Computed values

Cs2SiF6 (space group No. 225), ε_biax = -2% in the (111) plane
functional: GLLB-SC
calculated minimum direct energy gap: 13.41 eV

Ba4N2HCl (space group No. 166)
functional: HSE06
calculated minimum direct energy gap: 2.063 eV

Y5InN6 (space group No. 10)
functional: r2SCAN
calculated minimum direct energy gap: 1.079 eV

Zn5CdSiO8 (space group No. 71)
functional: TASK
calculated minimum direct energy gap: 2.173 eV

CsSnSb (space group P63mc)
functional: PBEsol+D3(BJ)
calculated minimum direct energy gap: 0.432 eV

Ga2NP (space group No. 51)
functional: HSE06+D3(BJ)
remark: doubtful: the cells may differ in a second way, such as a distortion that only some of them made, so their differences needn't come from the stated change
calculated minimum direct energy gap: 0.380 eV

CsIO3 (space group R3m), -1.6% biaxial strain in the (0001) plane
functional: HSE06@PBE
calculated minimum direct energy gap: 4.011 eV
expt.: unstrained CsIO3 (R3m): band gap = 4.2 eV (powder)

Ag4SF2 (space group No. 139)
functional: r2SCAN+rVV10
calculated minimum direct energy gap: 2.502 eV

Xe (space group No. 225)
functional: HISS
calculated minimum direct energy gap: 7.858 eV
expt.: Xe (solid, Fm-3m): band gap = 9.28 eV (exciton absorption spectrum)

Sr2Sc2O5 (space group P4/mmm), -3% uniaxial strain along [100], other dimensions held
functional: DD-RSH-CAM
calculated minimum direct energy gap: 4.885 eV

ordered GaSe0.75S0.25 (space group No. 186), +2.4% uniaxial strain parallel to [1-100]
functional: M06-2X
calculated minimum direct energy gap: 4.426 eV

Cd3Zn3Se5Te (space group No. 156), ε_biax = -0.8% in the (0001) plane
functional: M05-2X
calculated minimum direct energy gap: 3.765 eV

Ga2SiSe (space group No. 122), +1.5% [100]/[001] shear strain
functional: HSE06
calculated minimum direct energy gap: 1.865 eV
median energy of optical excitations: 4.596 eV
strain energy per atom: 0.916 meV per atom
shear stress τ: 0.711 GPa

beta-InSe (space group No. 194), -1% uniaxial strain parallel to [0001]
functional: HSE06+D3
calculated minimum direct energy gap: 1.196 eV
expt.: InSe (P63/mmc): band gap = 1.34 eV (as the energy of the lowest free exciton, at 17 K, by optical absorption, on a single crystal)

C9H5N (space group No. 2), ε_biax = +0.75% in the (001) plane
functional: r2SCANh
calculated minimum direct energy gap: 3.760 eV

ordered Cd0.5Zn0.5S (space group No. 115), ε_biax = -1.6% in the (110) plane
functional: WC
calculated minimum direct energy gap: 1.310 eV

K3AgH4 (space group No. 44)
functional: LDA
calculated minimum direct energy gap: 1.999 eV

CO2 (space group No. 136), external pressure of 6 GPa
functional: evGW0@r2SCAN
remark: doubtful: the step to a band edge, which was taken from another method's bands, may not hold here
calculated minimum direct energy gap: 11.76 eV

LaLiF4 (space group P4/mmm)
functional: r2SCAN
calculated minimum direct energy gap: 7.474 eV

Ga6PAs5 (space group No. 146)
functional: SCAN
calculated minimum direct energy gap: 0.988 eV

PN2Br5 (space group P1)
functional: r2SCAN+D3(BJ)
calculated minimum direct energy gap: 2.173 eV

Ag6GeSO8 (space group No. 141), ε_biax = +1% in the (001) plane
functional: HSE06
calculated minimum direct energy gap: 0.764 eV

Na6AsPS8 (space group No. 6)
functional: PBEsol+D3(BJ)
calculated minimum direct energy gap: 2.201 eV

CaTiPb2O6 (space group No. 99), ε_biax = +0.75% in the (001) plane
functional: GW (G₀W₀@PBE)
calculated minimum direct energy gap: 2.427 eV